{"formula": "La2Ni4SnSb3", "sg": "P-4m2", "xc": "the RPA on formation and cohesion (on r2SCAN's orbitals)", "remark": "from white Sn", "formation energy by the RPA [eV per atom]": -0.73}
{"formula": "La3ScO", "sg": "Pm-3m, No. 221", "xc": "the RPA on formation and cohesion (on r2SCAN's orbitals)", "formation energy by the RPA [eV per atom]": -1.19}
{"formula": "Zr2TiN", "sg": "Immm, No. 71", "xc": "the RPA on formation and cohesion (on r2SCAN's orbitals)", "remark": "from hcp Zr and hcp Ti", "formation energy by the RPA [eV per atom]": -0.97}
{"formula": "AuCu3-type YPd3", "xc": "the RPA on formation and cohesion (on r2SCAN's orbitals)", "formation energy by the RPA [eV per atom]": -0.92, "cohesive energy by the RPA [eV per atom]": 4.66, "experiment": "formation enthalpy -316 kJ/mol (direct synthesis calorimetry)"}
{"formula": "IrS4", "sg": "P21/m, No. 11", "xc": "the RPA on formation and cohesion (on r2SCAN's orbitals)", "formation energy by the RPA [eV per atom]": -0.22, "cohesive energy by the RPA [eV per atom]": 3.86}
{"formula": "WRu3", "sg": "P63/mmc", "xc": "the RPA on formation and cohesion (on r2SCAN's orbitals)", "formation energy by the RPA [eV per atom]": -0.06, "cohesive energy by the RPA [eV per atom]": 7.10}
{"formula": "L10 titanium aluminide", "xc": "the RPA on formation and cohesion (on r2SCAN's orbitals)", "remark": "from hcp Ti", "formation energy by the RPA [eV per atom]": -0.41, "experiment": "formation enthalpy -72.7 kJ/mol"}
{"formula": "Cd2TiO4", "sg": "Fd-3m, No. 227", "xc": "the RPA on formation and cohesion (on r2SCAN's orbitals)", "remark": "from hcp Ti", "formation energy by the RPA [eV per atom]": -2.06}
{"formula": "Hf3Zr2N4", "sg": "C2/m", "xc": "the RPA on formation and cohesion (on r2SCAN's orbitals)", "remark": "from hcp Zr", "formation energy by the RPA [eV per atom]": -1.63}
{"formula": "molybdenum borocarbide", "sg": "Cmcm, No. 63", "xc": "the RPA on formation and cohesion (on r2SCAN's orbitals)", "formation energy by the RPA [eV per atom]": -0.29, "cohesive energy by the RPA [eV per atom]": 6.63}
{"formula": "Sc3PS2", "sg": "Immm, No. 71", "xc": "the RPA on formation and cohesion (on r2SCAN's orbitals)", "formation energy by the RPA [eV per atom]": -1.96, "cohesive energy by the RPA [eV per atom]": 5.39}
{"formula": "MnFe2Co3", "sg": "P4/mmm, No. 123", "xc": "the RPA on formation and cohesion (on r2SCAN's orbitals)", "remark": "from α-Mn and ferromagnetic hcp Co", "formation energy by the RPA [eV per atom]": -0.09}
{"formula": "Ta5Rh", "sg": "C2/m, No. 12", "xc": "the RPA on formation and cohesion (on r2SCAN's orbitals)", "formation energy by the RPA [eV per atom]": -0.22, "cohesive energy by the RPA [eV per atom]": 7.89}
{"formula": "Sc8ZrN6", "sg": "R-3, No. 148", "xc": "the RPA on formation and cohesion (on r2SCAN's orbitals)", "remark": "from hcp Zr", "formation energy by the RPA [eV per atom]": -1.63}
{"formula": "Pb3SnTe4", "sg": "P4/mmm", "xc": "the RPA on formation and cohesion (on r2SCAN's orbitals)", "remark": "from white Sn", "formation energy by the RPA [eV per atom]": -0.41}
{"formula": "alpha-niobium subcarbide", "sg": "Pnma, No. 62", "xc": "the RPA on formation and cohesion (on r2SCAN's orbitals)", "formation energy by the RPA [eV per atom]": -0.60, "cohesive energy by the RPA [eV per atom]": 7.61, "experiment": "Nb2C (hexagonal, P63/mmc): cohesive energy 8.1 eV per atom (atomization energy from thermochemical data at 298 K); Nb2C (β): formation enthalpy -195 kJ/mol, or -0.674 eV/atom (298.15 K)"}